First-principles data

We ran MACE-MPA-0 (machine-learned potential) on GaAl2 (C2/c, No. 15) and found that its volume is 16.9 Å³ per atom.

When Ag3NbTe2S2 (Cmm2, No. 35) is calculated with PBE, the volume is 30.5 Å³ per atom.

When InAlN2 (Pmn21) is calculated with PBE, the volume is 13.1 Å³ per atom.

When zinc-blende SiGe (F-43m) is calculated with LDA, the volume is 20.6 Å³ per atom.

We ran PBE on CdHgTe2 (P-4m2) and found that its volume is 36.6 Å³ per atom.

We ran GFN1-xTB (tight binding) on zinc-blende SnGe and found that its volume is 28.3 Å³ per atom.

We ran LDA on RuSi2 (Fm-3m, No. 225) and found that its volume is 14.6 Å³ per atom.

When Ni3TeP3Cl3 (R3, No. 146) is calculated with PBE+D3(BJ), the volume is 19.6 Å³ per atom.

When L12 FeNi3 (Pm-3m) is calculated with EAM (force field), the volume is 11.1 Å³ per atom. Experimentally, it has a volume of 11.14 Å³/atom (diffraction).

We ran PBEsol on MnCoSi (Pnma, No. 62) and found that its volume is 11.4 Å³ per atom. Experimentally, MnCoSi (Pnma) has a volume of 12.34 Å³/atom (diffraction).

When InGaAlAs3 (Imm2, No. 44) is calculated with MACE-MPA-0 (machine-learned potential), the volume is 25.5 Å³ per atom.

We ran LAK on Pb2HfSnO6 (P4mm, No. 99) and found that its volume is 14.2 Å³ per atom.

We ran SevenNet-0 (machine-learned potential) on Hf2NbZr2N5 (C2/m, No. 12) and found that its volume is 11.8 Å³ per atom.

We ran r2SCAN on CsK3Tl4O4 (P1, No. 1) and found that its volume is 25.2 Å³ per atom.

We ran PBE on wurtzite BN and found that its volume is 6.0 Å³ per atom. In experiments on BN (F-43m), the volume is 5.91 Å³/atom (diffraction).

We ran PBE on Ga4P3As (Amm2, No. 38) and found that its volume is 21.9 Å³ per atom.